{"compound": "GaNiAuTi", "space_group": "No. 216", "system": "on the lattice of TiPdNiGa", "method": "LDA (VWN)", "N(E) within ~0.2 eV of E_F [states/eV per atom]": 0.590, "average Fermi velocity [10⁵ m/s]": 3.945, "maximum atom-resolved spin moment [μB]": 0.000}
{"compound": "CuAuO", "space_group": "No. 63", "method": "MACE-MPA-0 (machine-learned potential)", "remark": "doubtful: it relaxed to a cell whose proportions differ from the given one's by over 8%", "E_f [eV atom⁻¹]": -0.2}
{"compound": "Ge2SeTe", "space_group": "No. 31", "method": "GLLB-SC", "electron band mass [m_e]": 0.32}
{"compound": "In5FeY", "space_group": "No. 123", "method": "DFT-r2SCAN", "remark": "not the ground state", "net magnetic moment μ [μB per atom]": 0.3}
{"compound": "Al5InAs4P2", "space_group": "No. 156", "system": "at 6 GPa", "method": "GFN1-xTB (tight binding)", "volume per atom [Å^3/atom]": 21}
{"compound": "foordite (tin niobate)", "system": "+1.5% biaxial strain in the (001) plane", "method": "DFT-HSE06", "computed lowest direct band-gap energy E_dir [eV]": 2.736}
{"compound": "Cr4Ba2As4N", "space_group": "No. 47", "system": "spins ferromagnetic", "method": "SCAN+rVV10", "net magnetic moment μ [μB per atom]": 1.0}
{"compound": "barium chromate(V)", "space_group": "No. 166", "system": "+2.25% biaxial strain in the (10-10) plane, other dimensions held", "method": "MS-PBEl", "net magnetic moment μ [μB per atom]": 0.2}
{"compound": "tantalum nitride", "space_group": "No. 186", "method": "DFT-r2SCAN", "remark": "doubtful", "average Fermi velocity [10⁵ m/s]": 2.507}
{"compound": "TlSe-type GaInTe2", "system": "+2% uniaxial strain along [100]", "method": "DFT-r2SCAN", "unit-cell edge length c [angstrom]": 6.767, "calculated density [g/cm3]": 5.849, "mean nearest-neighbour distance [angstrom]": 2.836, "d_min(Te–first shell) [angstrom]": 2.653, "distance from Te to its farthest first-shell neighbor [angstrom]": 2.653, "average transverse strain [%]": -0.491}
{"compound": "C5BCl2MnO5", "space_group": "No. 43", "system": "at 3 GPa", "method": "r2SCAN+D3(BJ)", "remark": "doubtful", "m_h* (harmonic average over directions) [m_e]": 6.497}
{"compound": "Ta3WC4", "space_group": "Pm-3m", "method": "PET-MAD-S 1.6 (machine-learned potential)", "volume per atom [Å^3/atom]": 11}
{"compound": "TaVAu4Ni2", "space_group": "C222", "method": "DFT-PBEsol", "N(E) within ~0.2 eV of E_F [states/eV per atom]": 0.935, "degree of spin polarisation around E_F [%]": 27.71, "maximum atom-resolved spin moment [μB]": 1.852}
{"compound": "Al4RhNi", "space_group": "No. 156", "method": "SCAN", "remark": "doubtful", "N(E) within ~0.2 eV of E_F [states/eV per atom]": 0.408}
{"compound": "In2CuAg2Pt", "space_group": "No. 156", "method": "DFT-PBEsol", "N(E) within ~0.2 eV of E_F [states/eV per atom]": 0.252}
{"compound": "GaMgSiN3", "space_group": "No. 9", "system": "-1% biaxial strain in the (001) plane", "method": "HSE06+BSE", "RI at 589 nm (incl. excitons)": 2.224}
{"compound": "LiH4PCO3", "space_group": "No. 14", "system": "+2.4% uniaxial strain along [010]", "method": "HSE06+D3(BJ)", "computed energy band gap [eV]": 7.6}
{"compound": "SnHf4C3", "space_group": "No. 194", "method": "TPSS", "E_f [eV atom⁻¹]": -1.0}
{"compound": "anatase (titanium dioxide)", "system": "+1.5% shear strain between [001] and [110]", "experiment": "unstrained TiO2 (anatase, I41/amd): electron mass = 1 m_e (single crystal)", "method": "vdW-DF-cx", "electron band mass [m_e]": 0.55}
{"compound": "RhNiHf2", "space_group": "No. 123", "method": "DFT-PBEsol", "remark": "doubtful", "average Fermi velocity [10⁵ m/s]": 4.181}
{"compound": "Al3GaO4", "space_group": "C2", "system": "+2% biaxial strain in the (001) plane, other dimensions held", "method": "MS2", "computed energy band gap [eV]": 2.8}
{"compound": "hexagonal ditungsten trinitride", "system": "at 1.5 GPa", "experiment": "W2N3 (P63/mmc) at ambient pressure: a = 2.89, c = 15.286 Å", "method": "r2SCAN+D3(BJ)", "unit-cell parameter a [angstrom]": 2.884, "unit-cell edge length c [angstrom]": 15.20, "calculated density [g/cm3]": 12.43, "mean nearest-neighbour distance [angstrom]": 2.042, "d_min(W–first shell) [angstrom]": 2.000, "distance from W to its farthest first-shell neighbor [angstrom]": 2.212}
{"compound": "Ag6Au2Mn", "space_group": "No. 2", "system": "+2% uniaxial strain along [100], other dimensions held", "method": "WC", "N(E) within ~0.2 eV of E_F [states/eV per atom]": 0.348, "degree of spin polarisation around E_F [%]": -19.48, "maximum atom-resolved spin moment [μB]": 4.058}
{"compound": "Ni5Fe", "space_group": "No. 123", "system": "+1% biaxial strain in the (001) plane", "method": "DFT-PBEsol", "volume per atom [Å^3/atom]": 11}